DFT results

| Formula | Symmetry | System | expt. | Functional | Remark | Result |
|---|---|---|---|---|---|---|
| (0 1 0) RbCdGeAs2 surface | #2 | 15.6-Å-thick slab | - | DFT-HSE06 | - | ionization potential (IP) 4.01 eV |
| Al11InP2Sb10 | #38 | - | - | BEEF-vdW | doubtful: it includes the strain energy of another functional's geometry | heat of formation -0.19 eV atom⁻¹ |
| Ta3Cu | #223 | neutral V_Cu, 32-atom cell, Ta-rich growth conditions | - | r²SCAN+SOC | - | defect formation energy 3.52 eV |
| MgCu2Zn4 | #166 | - | - | BEEF-vdW | - | calculated band-gap energy 0.00 eV |
| MoPtPd | - | (110) thin film, slab thickness of about 11 Å, indexed in the ordered cell, Pd atoms nearest the surface replaced with Ni | - | HSEsol | - | workfunction 5.20 eV |
| (1 0 0) Mg2HfO4 surface | #12 | 10.6-Å-thick slab | - | DFT-PBEsol | - | calculated direct band gap 4.067 eV |
| NaMg2AlSe4 | #121 | - | - | vdW-DF2 | doubtful | hole effective mass mh* harmonically averaged over directions 1.908 m0 |
| ordered Hf2Al0.25Ga0.75N | #166 | - | - | PET-OMat-S (machine-learned potential) | - | Debye temperature from elastic wave velocities 343.5 K |
| Na2SeS | P63mc | - | - | DFT (LDA) | - | shear modulus (VRH average) 14.26 GPa; Young's modulus E in the Hill approximation 37.09 GPa; largest normal-mode wavenumber at the simulation cell's Brillouin-zone center 331.2 cm^-1; mixing energy relative to NaSe and NaS in the P63/mmc structure 14.99 meV/atom; VRH Poisson's ratio 0.300; polycrystalline longitudinal sound velocity 4.112 km/s |
| (0 1 0) TiIrGe surface | #62 | 5.9-Å-thick slab | - | PET-MAD-S 1.6 (machine-learned potential) | - | surface energy per unit area 2.00 J/m^2 |
| Mg3MoO6 | #146 | neutral V_Mg (site 3 of 3), simulation box of 70 atoms | - | DFT-PBEsol | - | total magnetic moment per cell 2 Bohr magnetons; maximum local spin moment 0.204 Bohr magnetons |
| PdAu4In | - | (100) film, about 9 Å thick (on the ordered crystal's own axes), with Ag for the outermost Au | - | DFT-HSE06 | doubtful | DOS near EF (about ±0.2 eV) 0.384 states/eV per atom |
| TeOSe | #11 | P_Se, 1 in every 8 substituted | - | rVV10 | - | calculated max. energy gap near EF 0.496 eV; calculated HOMO-LUMO energy gap ΔEHL 0.220 eV |
| ordered Hf0.5Ti0.5N | #194 | neutral Hf_Ti, 32-atom supercell, referenced to the pure elements | - | DFT-r2SCAN | doubtful | defect formation energy -0.05 eV |
| (0 1 0) Ta3V2Mo3 surface | #71 | 4.5-Å-thick slab | - | DFT-PBEsol | - | surface energy per unit area 2.90 J/m^2 |
| Ba3Ag2Sn2 | #12 | - | - | r²SCAN+SOC | - | DOS near EF (about ±0.2 eV) 0.568 states/eV per atom |
| YRh2NiB | #10 | C_B, 1 in every 6 substituted | - | DFT-r2SCAN | - | DOS near EF (about ±0.4 eV) 0.287 states/eV per atom |
| SrCu2O3 | #65 | Sc_Cu, 1 in every 12 substituted | - | DFT-PBEsol | - | DOS near EF (about ±0.4 eV) 0.306 states/eV per atom |
| (1 1 0) SrCa2Au3 surface | #123 | 7.7-Å-thick slab | - | DFT-HSE06 | doubtful: it includes the strain energy of another functional's geometry | surface energy per unit area 0.59 J/m^2 |
| (1 1 0) HfAg4Zn5 surface | #123 | 6.5-Å-thick slab | - | DFT-HSE06 | doubtful: it includes the strain energy of another functional's geometry | surface energy per unit area 1.11 J/m^2 |
| NdSBr | #14 | - | - | HSE12s | - | net magnetic moment μ 1.00 Bohr magnetons per atom |
| Co6HfZrTiSi6 | #42 | - | - | DFT-HSE06 | - | calculated band-gap energy 0.00 eV |
| HgBr2 | P-3m1 | sheet, 1 layer | bulk HgBr2 (Cmc21): band gap 3.5 eV (end member of Hg(BrxI1-x)2) | HSE06+D3 | - | calculated band-gap energy 3.20 eV |
| ordered TiRhAs0.75P0.25 | #215 | - | - | DFT-HSE06 | - | calculated band-gap energy 1.69 eV |
| α-germanium monoselenide | #62 | O_Se, 1 in every 16 substituted | undoped GeSe (Pnma): band gap 1.2 eV (optical) | RS-DDH | - | calculated max. energy gap near EF 1.416 eV; calculated HOMO-LUMO energy gap ΔEHL 1.416 eV |
| (1 1 0) Hf4IrAu surface | #123 | 9.1-Å-thick slab | - | MS1 | - | DOS near EF (about ±0.2 eV) 0.749 states/eV per atom |
| Sc5Pd4Al | #123 | - | - | WC | doubtful: it includes the strain energy of another functional's geometry | heat of formation -0.83 eV atom⁻¹ |
| delafossite LaCuO2 | - | In_Cu, 1 in every 8 substituted | - | DD-RSH-CAM | - | calculated max. energy gap near EF 2.505 eV; calculated HOMO-LUMO energy gap ΔEHL 2.505 eV |
| Ti3Ir2NiGa3 | #189 | - | - | MACE-MPA-0 (machine-learned potential) | without LO-TO splitting | highest-frequency Γ mode without LO–TO splitting 232 cm^-1 |
| (0 1 0) Nb5V surface | #12 | 6.8-Å-thick slab | - | optB88-vdW | - | workfunction 4.90 eV |
| Al6C3N2 | R-3m | Bi substituting for Al (next to 3 C), 1 in 18 | - | rSCAN | doubtful: it includes the strain energy of another functional's geometry | ΔE_sub 7.20 eV |
| Sr2SnGe2 | #127 | neutral Ge_Sn, simulation box of 30 atoms | - | DFT-HSE06 | doubtful: the cell's symmetry or starting geometry may have kept it from a lower structure | DOS near EF (about ±0.4 eV) 0.374 states/eV per atom |